First-principles data

r²SCAN predicts that cubic La$_{3}$NaGeSe$_{3}$ (No. 214) has a ρ$_{calc}$ of 5.29 g/cc, an energy above the convex hull of competing phases of 3 meV atom⁻¹ and a crystal binding energy relative to isolated atoms of 4.90 eV/atom.
r²SCAN predicts that hexagonal TaZr$_{2}$LiC$_{2}$S$_{2}$ (No. 186) has a ρ$_{calc}$ of 6.62 g/cc, an energy above the convex hull of competing phases of 40 meV atom⁻¹, a crystal binding energy relative to isolated atoms of 6.55 eV/atom and a Fermi-level density of states of 0.11 per eV per atom.
r²SCAN predicts that tetragonal Sc$_{19}$CsC$_{14}$ (No. 87) has a theoretical band gap of 0.00 eV.
an optimally tuned hybrid (PBE-based) gives orthorhombic GaTeI (No. 58) a tuned percentage of short-range HF exchange of 45.2 % and a Wannier spread Ω of the orbital used for tuning of 2.38 Å².
r²SCAN gives PrNi2Sb2 (P4/nmm) (remark: 4f moments left out) a total magnetic moment per atom of 0.00 μB per atom.
r2SCAN+rVV10 predicts that tetragonal Cs$_{4}$ICl$_{3}$ (No. 123) has a ρ$_{calc}$ of 4.25 g/cc, an energy above the convex hull of competing phases of 26 meV atom⁻¹ and a crystal binding energy relative to isolated atoms of 3.24 eV/atom.
an estimate of Ce³⁺'s light (PBEsol ΔSCF and a learned potential's force constants, scaled to measurement) gives monoclinic GdNaI$_{4}$ (No. 13) an estimated E$_{em}$ (Ce³⁺, 5d→4f) of 3.11 eV.
HSE06, of the electrons alone, at long wavelengths predicts that orthorhombic AlLuO$_{3}$ (No. 62) has a birefringence of 0.029 and a refractive index n of 1.921. As measured, it has a refractive index of 1.94 (298 K, Ce-activated).